{"formula": "4H-Ag", "case": "P63/mmc starting geometry", "xc": "MEAM (force field)", "atomic volume [A^3/atom]": 17, "expt.": "volume 18.04 Å³/atom (diffraction)"}